Simulation summary

CuGaSnS4 (space group Imma) by HSE06+D3 -> theoretical minimum direct energy gap 1.74 eV, theoretical fundamental gap including spin–orbit effects 1.58 eV, ρ_calc 4.85 g/cm3, decomposition energy (negative if stable) 29 meV atom⁻¹
ilmenite-type TiSnO₃ by HSE06 -> theoretical minimum direct energy gap 2.35 eV, theoretical fundamental gap including spin–orbit effects 1.88 eV; vs experimental value: band gap = 1.82 eV (powder, diffuse reflectance)